{"compound": "GaAl2P3", "space_group": "Imm2", "method": "HSE06", "mean atomic volume [Å³/atom]": 20.4}
{"compound": "AlGa₃N₃P", "space_group": "No. 160", "method": "HSE06", "calculated lowest direct bandgap [eV]": 0.901, "directionally averaged hole effective mass (harmonic mean) [m_0]": 0.392}
{"compound": "Cd₃Ca₂Se₄Te", "space_group": "No. 8", "system": "+0.75% uniaxial strain along [100]", "method": "HSE06", "frequency of the lowest Γ-point optical mode (negative values denote imaginary frequencies) [1/cm]": 15.53}
{"compound": "HgPbSSe", "space_group": "No. 156", "method": "PET-OMat-S (machine-learned potential)", "remark": "without LO-TO splitting", "highest-frequency Γ mode without LO–TO splitting [1/cm]": 253}
{"compound": "Li2AgPSe4", "space_group": "I-42m", "method": "GGA-PBEsol", "mean atomic volume [Å³/atom]": 22.6}
{"compound": "cubic FeBaO₃", "space_group": "No. 221", "method": "r2SCAN+SOC", "DOS near EF (about ±0.2 eV) [states/eV per atom]": 0.138, "maximum spin magnetic moment on a single atom [Bohr magnetons]": 3.450, "highest atom-resolved orbital moment mL in absolute value [Bohr magnetons]": 0.015}
{"compound": "CrSi2", "space_group": "P4/mmm", "method": "OFR2", "remark": "not the ground state", "DOS near EF (about ±0.2 eV) [states/eV per atom]": 0.349, "⟨vF⟩ [10⁵ m/s]": 4.233, "spin polarisation of the electronic states near the Fermi level [%]": -46.20, "maximum spin magnetic moment on a single atom [Bohr magnetons]": 1.752}
{"compound": "AuSrBaAs", "space_group": "No. 216", "method": "LMBJ", "me* [m_0]": 0.18}
{"compound": "Ir₇Fe", "space_group": "No. 225", "system": "at 5 GPa", "method": "GGA-PBEsol", "remark": "not the ground state; doubtful", "DOS near EF (about ±0.2 eV) [states/eV per atom]": 1.089}
{"compound": "Ag₃SiF₇", "space_group": "No. 8", "system": "+4.5% biaxial strain in the (100) plane, other dimensions held", "method": "GGA-PBEsol", "strain-induced change in total energy [meV per atom]": 14.06, "mean in-plane normal stress in the tension-positive convention [GPa]": 2.718}
{"compound": "AlAgC₄N₄", "space_group": "No. 215", "method": "GGA-PBEsol", "E_form [eV atom⁻¹]": 0.38}
{"compound": "CaLaPdCu", "space_group": "Amm2", "method": "SevenNet-0 (machine-learned potential)", "frequency of the lowest Γ-point optical mode (negative values denote imaginary frequencies) [1/cm]": 58.55}
{"compound": "ScTe", "space_group": "No. 194", "method": "HSE06", "frequency of the lowest Γ-point optical mode (negative values denote imaginary frequencies) [1/cm]": 75.92}
{"compound": "Al₂GaSb₃", "space_group": "No. 119", "system": "at 0.5 GPa", "method": "GGA-PBEsol", "frequency of the lowest Γ-point optical mode (negative values denote imaginary frequencies) [1/cm]": 54.31, "mean phonon thermal conductivity κph at a temperature of 300 K [W/m·K]": 31.14, "κph(300 K) perpendicular to the c axis [W/m·K]": 32.45, "average lattice thermal conductivity of the isotopically pure crystal at 300 K [W/m·K]": 31.77}
{"compound": "BiNaS₂", "space_group": "No. 166", "system": "on the lattice of NaDyS2", "measured": "BiNaS2 (alloy, Fm-3m): band gap 1.4 eV (nanostructure, optical absorption)", "method": "PBEsol+SOC", "calculated lowest direct bandgap [eV]": 1.080}
{"compound": "CuIrSc₂", "space_group": "No. 225", "system": "+1.6% biaxial strain in the (110) plane", "method": "MGGAC", "DOS near EF (about ±0.2 eV) [states/eV per atom]": 0.536, "⟨vF⟩ [10⁵ m/s]": 4.940}
{"compound": "AgMgCl₃", "space_group": "No. 162", "method": "PET-MAD-S 1.6 (machine-learned potential)", "frequency of the lowest Γ-point optical mode (negative values denote imaginary frequencies) [1/cm]": 36.59}
{"compound": "BaHfSb2", "space_group": "R-3m", "method": "GGA-PBEsol", "DOS near EF (about ±0.2 eV) [states/eV per atom]": 0.236, "⟨vF⟩ [10⁵ m/s]": 6.143}
{"compound": "NaInO2", "space_group": "I-42d", "method": "MACE-MPA-0 (machine-learned potential)", "remark": "doubtful: it relaxed to a cell whose proportions differ from the given one's by over 8%", "mean atomic volume [Å³/atom]": 16.4}
{"compound": "Be₂PN₃", "space_group": "No. 36", "system": "+1.5% uniaxial strain along [001]", "method": "r2SCAN+D3(BJ)-ATM", "remark": "without LO-TO splitting", "highest-frequency Γ mode without LO–TO splitting [1/cm]": 1027}
{"compound": "SnRh₂Ba", "space_group": "No. 166", "method": "r²SCAN", "DOS near EF (about ±0.2 eV) [states/eV per atom]": 0.673, "⟨vF⟩ [10⁵ m/s]": 4.519}
{"compound": "Ba3CaAu", "space_group": "Pm-3m", "method": "GGA-PBEsol", "ħω_p (directional average) [eV]": 2.473, "orientationally averaged ρλ figure of merit [10⁻¹⁶ Ω m²]": 33.29, "VRH Poisson's ratio": 0.281, "longitudinal sound speed in the polycrystalline material [km s⁻¹]": 2.669, "transverse elastic wave velocity in the polycrystal [km s⁻¹]": 1.473, "Debye temperature from elastic wave velocities [K]": 132.2}
{"compound": "Rh₂HfSc₂", "space_group": "No. 164", "method": "SCAN", "E_form [eV atom⁻¹]": -0.88}
{"compound": "Cu₂GeTe₃", "space_group": "No. 8", "method": "GGA-PBEsol", "DOS near EF (about ±0.4 eV) [states/eV per atom]": 0.235}